Within MVS, PbAgAsS4 [I-4, no. 82] is found to have a CBM effective mass of 1.92 m0.
Within DFT-r2SCAN, Pb2MgSbAs [Cmc21, no. 36] (remark: doubtful) is found to have a CBM effective mass of 0.19 m0.
Within DFT-PBEsol, bismuth oxyselenide (Bi2O2Se) [I4/mmm, no. 139] (+0.75% uniaxial strain along [100]) (remark: doubtful: the result may have an error that comes from the set-up or the analysis) is found to have a CBM effective mass of 0.16 m0. When unstrained Bi2O2Se (I4/mmm) is measured, the electron mass is 0.13 m_e (in the basal plane, Shubnikov-de Haas oscillations).
Ba2SeH2 [I4/mmm, no. 139] (+0.8% uniaxial strain along [100]) was studied in DFT-PBEsol, where its CBM effective mass equals 0.45 m0.
zirconium molybdate (ZrMo2O8) [C2/m, no. 12] (+1.6% uniaxial strain along [001], other dimensions held) was studied in rev-vdW-DF2, where its CBM effective mass equals 1.01 m0.
lanthanum zirconate (La2Zr2O7) [C2/m, no. 12] (-1.5% biaxial strain in the (001) plane) was studied in DFT-PBEsol, where its CBM effective mass equals 0.54 m0.
Within DFT-r2SCAN, K2Zn3Cd5P2As4 [Fmm2, no. 42] is found to have a CBM effective mass of 0.26 m0.
YbYO4 [Cm, no. 8] was studied in TM (remark: doubtful), where its CBM effective mass equals 1.04 m0.
Within DFT-HSE06, Cu2ZnCdGa2S6 [P1, no. 1] (+2.4% biaxial strain in the (001) plane) is found to have a CBM effective mass of 0.18 m0.
Within mTASK, molybdenum diselenide (MoSe2) [P-6m2, no. 187] (at 0.5 GPa) (remark: doubtful) is found to have a CBM effective mass of 0.79 m0. In the lab, MoSe2 (P63/mmc) shows an electron mass of 0.8 m_e (monolayer).
YScIn2N4 [R3m] (+1% biaxial strain in the (0001) plane) was studied in DFT-r2SCAN (remark: doubtful), where its CBM effective mass equals 0.24 m0.
Within DFT-PBEsol, Cs2PdHg2Cl8 [C2/m, no. 12] (on the lattice of Rb2PdHg2Cl8) (remark: doubtful) is found to have a CBM effective mass of 1.77 m0.
Within DFT-r2SCAN, Ba2ZnO3 [Immm, no. 71] (-1% uniaxial strain along [100]) is found to have a CBM effective mass of 0.61 m0.
Within DFT-r2SCAN, CaPbSn2O6 [P4/mmm] is found to have a CBM effective mass of 0.27 m0.
delafossite YCuO2 [R-3m] was studied in DFT-PBEsol, where its CBM effective mass equals 0.64 m0.
Within r2SCAN+D3(BJ), C3H3N7O3 [P-1, no. 2] (+0.8% biaxial strain in the (100) plane) is found to have a CBM effective mass of 9.26 m0.
MgZn3S4 [P-43m] was studied in DFT-PBEsol, where its CBM effective mass equals 0.19 m0.
SrAg2Te2 [C2/c, no. 15] was studied in DFT-HSE06, where its CBM effective mass equals 0.20 m0.
Mg2Pb3Se4Te [Imm2] was studied in DFT-r2SCAN, where its CBM effective mass equals 0.59 m0.
Within r2SCAN+D4, PN2Cl5 [P1, no. 1] (remark: doubtful) is found to have a CBM effective mass of 3.17 m0.
Within HSE06+D3, NOClF4 [I4cm, no. 108] (at 1 GPa) is found to have a CBM effective mass of 2.37 m0.
Within DFT-r2SCAN, NaHgSe [C2/m, no. 12] (+2% uniaxial strain along [001]) is found to have a CBM effective mass of 0.36 m0.
Within HSE06+D3, C5FeO5 [C2/c, no. 15] (at 8 GPa) (remark: doubtful: two programs disagree under rVV10) is found to have a CBM effective mass of 3.01 m0.
Within DFT-PBEsol, Be2Cd3SSe4 [I-4m2] (-1.5% biaxial strain in the (001) plane) is found to have a CBM effective mass of 0.12 m0.